Within TM, tetragonal ScAgS₂ [P-42₁m] is found to have a hole mass (harmonic mean over directions) of 0.549 m_e.
Within DFT (r2SCAN), tetragonal CeSnO₄ [P4/nmm] (SL with (m, n) = (2, 2)) is found to have a formation energy of -2.57 eV/atom.
Within DFT (PBEsol), Be2Zn3S2Te3 [R3m] is found to have a lowest optical phonon at the zone centre (negative if imaginary) of 34.81 cm⁻¹.
Within DFT (r2SCAN), hexagonal MgGa [P-6m2] is found to have a volume of 19.2 Å³/atom. In experiments on MgGa (I41/a), the volume is 19.16 Å³/atom (diffraction).
MgZnCd2Te4 [Cm] (+3% biaxial strain in the (010) plane) was studied in hybrid DFT (HSE06), where its theoretical band gap equals 1.62 eV.
rhombohedral ZrCoSi₂ [R-3m] was studied in PET-OMat-S (machine-learned potential) (remark: without LO-TO splitting), where its highest zone-center phonon frequency equals 390 cm-1.
tetragonal Nb₂Ge [P4/nmm] was studied in r2SCAN+rVV10, where its volume equals 17.1 Å³/atom.
orthorhombic yttrium indium oxide (YInO₃) [Pnma] (under an applied pressure of 6 GPa) was studied in hybrid DFT (HSE06), where its theoretical smallest direct gap equals 4.561 eV.
Within DFT (PBEsol), Mn3Si [Pm-3n] is found to have a density of states within about 0.4 eV of the Fermi level of 1.404 states/eV per atom, a spin polarisation near the Fermi level of 25.76 % and a largest spin moment on one atom of 0.540 μB. In the lab, Mn3Si (Fm-3m) shows an ordered moment of 0.19 μB (single crystal, for Mn, single-crystal neutron diffraction).
Within PET-OMat-S (machine-learned potential), Fe2CoNi3 [P2/m] is found to have a volume of 11.1 Å³/atom.
Within hybrid DFT (HSE06), tetragonal zinc cyanamide (ZnCN₂) [I-42d] (under an applied pressure of 4 GPa) is found to have a change in volume of -6.420 %.
Within r2SCAN+SOC, tetragonal AcSBr [P4/nmm] is found to have a mean electron effective mass of 0.64 m_e.
Within hybrid DFT (HSE06), triclinic CdHg₃H₄Br₄ [P1] is found to have a theoretical band gap of 2.69 eV.
Within HSE12, cubic MnRuRhGe [F-43m] is found to have an elastic constant C44 of 117.0 GPa, a largest spin moment on one atom of 4.200 μB, a Poisson's ratio (Hill average) of 0.281, a longitudinal speed of sound in a polycrystal of 6.013 km/s, a transverse speed of sound in a polycrystal of 3.319 km/s and an elastic Debye temperature of 461.7 K.
AlSbSiSe [P3m1] was studied in MACE-MPA-0+D3(BJ) (machine-learned potential), where its elastic constant C44 equals 8.73 GPa and its Poisson's ratio (Hill average) equals 0.261.
trigonal CsKSeS [P3m1] was studied in DFT (PBEsol), where its long-wavelength refractive index (mean over directions) equals 1.871.